Calculated properties

crystal & space group & case & method & remark & result & measured \\
\hline
MgCd2Zn5S8 & P3m1 & on the lattice of MgCd2Zn5Se8 & DFT (LDA) & - & calculated minimum direct band gap 0.992 eV & - \\
trigonal ordered HgSe$_{0.75}$Te$_{0.25}$ & P3m1, trigonal & - & revPBE0 & doubtful: the run may have ended in a false, metastable or unconverged electronic or spin state & calculated minimum direct band gap 0.577 eV & - \\
tetragonal In$_{2}$CuLiTe$_{4}$ & I$\bar{4}$2m, tetragonal & - & B3LYP & - & calculated minimum direct band gap 1.324 eV & - \\
CoBr3 & C2/m & - & GW (G₀W₀@HSE06) & - & calculated minimum direct band gap 3.690 eV & - \\
GaB4P4Sb & I-4 & - & DFT (r2SCAN) & - & calculated minimum direct band gap 1.917 eV & - \\
BBr3 & P63/m & at 4 GPa & r²SCAN+D3(BJ) & - & calculated minimum direct band gap 3.813 eV & - \\
trigonal PtSnS$_{4}$ & P$\bar{3}$m1, trigonal & uniaxial ε_[1$\bar{1}$00] = +4.5%, ε$_{⊥}$ = 0 & OFR2 & - & calculated minimum direct band gap 1.382 eV & - \\
orthorhombic LiHTe & Ama2, orthorhombic & - & hybrid DFT (HSE06) & - & calculated minimum direct band gap 3.024 eV; reciprocal of the direction-averaged inverse hole effective mass 0.609 m₀ & - \\
Al2ZrO5 & Cmcm & - & HLE16 & - & calculated minimum direct band gap 5.006 eV & - \\
ZnAlBO4 & I-4 & +0.8% biaxial strain in the (001) plane & r²SCAN+D4 & - & calculated minimum direct band gap 5.049 eV & - \\
hexagonal YHBrI & P6$_{3}$mc, hexagonal & - & RS-DDH & - & calculated minimum direct band gap 4.791 eV & - \\
orthorhombic Y$_{2}$GeO$_{5}$ (yttrium oxyorthogermanate) & Cmc2$_{1}$, orthorhombic & +1% isotropic strain within the (001) plane & hybrid DFT (HSE06) & - & calculated minimum direct band gap 3.977 eV & - \\
monoclinic ordered In$_{0.5}$Ga$_{0.25}$Al$_{0.25}$P & Cm, monoclinic & -3.6% equibiaxial strain in (100), other strain components zero & GW (G₀W₀@HSE06) & - & calculated minimum direct band gap 2.080 eV & - \\
In3AlSb3As & Cm & -1% uniaxial strain along [100] & EV93 & - & calculated minimum direct band gap 0.427 eV & - \\
Sn5SSe2Te2 & R3m & - & vdW-DF2 & doubtful: the cells may differ in a second way, such as a distortion that only some of them made, so their differences needn't come from the stated change & calculated minimum direct band gap 0.633 eV & - \\
MgGeN2 & R-3m & -3% biaxial strain in the (10-10) plane, other dimensions held & TASK & - & calculated minimum direct band gap 4.805 eV & MgGeN2 (Pna21): band gap = 4.28 eV (film, optical transmittance) \\
hexagonal ordered CuGa$_{0.5}$Al$_{0.5}$O$_{2}$ & P$\bar{6}$m2, hexagonal & - & DFT (r2SCAN) & - & calculated minimum direct band gap 2.518 eV & - \\
orthorhombic TlLiCl$_{2}$ & Cmcm, orthorhombic & - & mBJ & - & calculated minimum direct band gap 4.699 eV & - \\
tetragonal barium tungsten oxide & - & - & DD-r²SCANH+SOC & - & calculated minimum direct band gap 7.924 eV & - \\
Ta3NbCo4Ge4 & P-43m & - & hybrid DFT (HSE06) & - & calculated minimum direct band gap 2.026 eV & - \\
2H delafossite silver aluminum oxide & - & +1.5% equibiaxial strain in (11$\bar{2}$0), other strain components zero & r²SCAN+D3(BJ) & - & calculated minimum direct band gap 2.749 eV & - \\
rhombohedral ordered In$_{0.5}$Al$_{0.5}$P$_{0.75}$As$_{0.25}$ & R3m, rhombohedral & -1.5% isotropic strain within the (0001) plane & DD-r²SCANH & - & calculated minimum direct band gap 1.874 eV & - \\
rhombohedral KScSe$_{2}$ & R3m, rhombohedral & - & MS2 & - & calculated minimum direct band gap 2.174 eV & - \\
trigonal K$_{2}$RbBr$_{3}$ & P$\bar{3}$m1, trigonal & - & evGW@r²SCAN & - & calculated minimum direct band gap 7.878 eV & - \\
hexagonal KAs$_{4}$O$_{6}$Br & P6/mmm, hexagonal & in the KAs$_{4}$O$_{6}$Cl lattice & DD-RSH-CAM & - & calculated minimum direct band gap 5.739 eV & - \\
monoclinic ordered RbLiCdSe$_{1.5}$S$_{0.5}$ & C2, monoclinic & - & hybrid DFT (HSE06) & - & calculated minimum direct band gap 2.573 eV & - \\
monoclinic SnCl$_{3}$ & C2/m, monoclinic & P = 4 GPa & HSEsol & doubtful: the cells may differ in a second way, such as a distortion that only some of them made, so their differences needn't come from the stated change & calculated minimum direct band gap 2.887 eV & - \\
cinnabar (mercuric sulfide) & - & +3% isotropic strain within the (0001) plane & HSE06+D3(BJ) & - & calculated minimum direct band gap 2.381 eV; energy relative to the unstrained structure 4.570 meV/atom; ⟨σ$_{∥}$⟩ (tension positive) 1.090 GPa & unstrained HgS (hexagonal, P3121): band gap = 2.0 eV (300 K) \\
geikielite (magnesium metatitanate) & - & +3% isotropic strain within the (11$\bar{2}$0) plane & hybrid DFT (HSE06) & - & calculated minimum direct band gap 5.118 eV & unstrained MgTiO3 (R-3): band gap = 3.7 eV (298 K) \\
rhombohedral InRb$_{2}$AsI$_{6}$ & R3, rhombohedral & P = 1 GPa & HISS+SOC & doubtful: the k-points may have missed a band edge, or a crossing of bands & calculated minimum direct band gap 0.294 eV & - \\
monoclinic Sn$_{2}$BaTl$_{2}$Te$_{4}$ & C2/m, monoclinic & - & r²SCAN+SOC & - & calculated minimum direct band gap 0.823 eV & - \\
tetragonal ZnCu$_{2}$I$_{4}$ & I$\bar{4}$2m, tetragonal & uniaxial ε_[100] = +2%, ε$_{⊥}$ = 0 & DFT (r2SCAN) & - & calculated minimum direct band gap 2.095 eV & ZnCu2I4 (I-42m): band gap = 3.1 eV (film, optical absorption) \\